{"formula": "Li₄P₂Sr", "sg": "R-3m", "xc": "DFT-LDA", "ΔH_f [eV per atom]": -0.90}
{"formula": "GaAlSb2", "sg": "P3m1", "xc": "DFT (PBE)", "remark": "doubtful: the gap is so narrow that the bands may be inverted", "hole effective mass (harmonic mean over directions) [m_e]": 0.053}
{"formula": "Al₃AsNP", "sg": "P3m1", "xc": "TPSS", "remark": "doubtful: it includes the strain energy of another functional's geometry", "ΔH_f [eV per atom]": -0.55}
{"formula": "CuH₃Zn", "sg": "Pm-3m", "case": "at 12 GPa", "xc": "DFT (PBEsol)", "atomic volume [Å3/atom]": 7.4}
{"formula": "ZB AsGa", "experiment": "bulk modulus = 75 GPa (cubic)", "xc": "DFT-LDA", "incompressibility [GPa]": 74}
{"formula": "AlB2-type B₂Nb", "xc": "DFT (PBEsol)", "atomic volume [Å3/atom]": 9.1}
{"formula": "AgY", "sg": "Pm-3m", "experiment": "volume = 23.52 Å³/atom (diffraction)", "xc": "optB88-vdW", "atomic volume [Å3/atom]": 24.0}
{"formula": "O₂Si", "sg": "C222₁", "case": "+1% uniaxial strain along [001]", "experiment": "unstrained O2Si (P42/mnm): optical gap = 8.75 eV (single crystal, 290 K, optical absorption threshold)", "xc": "r2SCAN meta-GGA", "calculated smallest direct gap [eV]": 6.305}